Calculated properties

Compound  Space group  System  Theory  Remark  Volume [Å^3/atom]  lab value
AlGa4Sb6Tl  P3m1  -  HISS+SOC  -  29.6  -
F4O2OsRb2  C2/m  -  r²SCAN+D3(BJ)-ATM  -  16.1  -
AcRb2Se4Y  P2/m  -  GGA-PBEsol  -  32.5  -
At3BrHg2  Cm  -  r²SCAN+D3(BJ)  -  40.2  -
AtKO3  R3c  -  PET-MAD-S 1.6 (machine-learned potential)  -  17.1  -
GeS2  P42/nmc  -  rev-vdW-DF2  -  22.2  GeS2 (I-42d): volume 22.88 Å³/atom (diffraction)
CoZn2Zr3  P4/mmm  -  GGA-PBEsol  not the ground state; doubtful  17.0  -
ZnZr  P4/mmm  -  LDA  -  17.3  ZnZr (Pm-3m): volume 18.56 Å³/atom (diffraction)
BiPb2Sr  P4/mmm  -  PET-OMat-S (machine-learned potential)  -  32.7  -
wurtzite BeTe  P63mc  +1.2% biaxial strain in the (0001) plane  PET-MAD-S 1.6 (machine-learned potential)  -  23.2  -
HfVW  P3m1  -  LAK  -  17.5  -
Co2Ni4Pt3  C2/m  -  SOGGA11  -  13.1  -